Formula & Symmetry & System & lab value & Functional & Calculated min. direct gap [eV] \\
\hline
Cd4BeTe5 & Imm2 & - & - & GW (G0W0@r2SCAN) & 1.968 \\
HgGa4P4Se & R3m & - & - & GW (G0W0@r2SCAN) & 1.633 \\
Sn2Sc2Te5 & P-3m1 & - & - & HSE06 hybrid DFT & 0.864 \\
TaPO5 & P4/nmm & at 20 GPa & - & HSE12s & 6.370 \\
Zn3Al2S5Se & R3 & -1.5% biaxial strain in the (0001) plane, other dimensions held & - & HSE06 hybrid DFT & 3.626 \\
Ra2AsI & R-3m & -3% axial strain in the [11-20] direction & - & HSE06 hybrid DFT & 1.829 \\
ordered Mg0.5Cd0.5S0.75Te0.25 & R3m & - & - & HISS & 1.752 \\
TiPtSSe3 & P3m1 & constrained to the ZrPtSSe3 lattice & - & HSE06+D3(BJ) & 0.513 \\
ordered Ba0.8Ca0.2Te & I4/mmm & +2.4% isotropic strain within the (110) plane & - & rev-vdW-DF2 & 1.468 \\
Cu2HgSiSeTe3 & Cm & - & - & HSE06 hybrid DFT & 0.826 \\
ordered Mg0.5Zn0.5O & C2/c & - & Mg0.5Zn0.5O (alloy, P63mc): band gap 4.5 eV (film) & HSE06 hybrid DFT & 4.297 \\
SrSnS2 & R-3m & - & - & evGW0@r2SCAN & 2.124 \\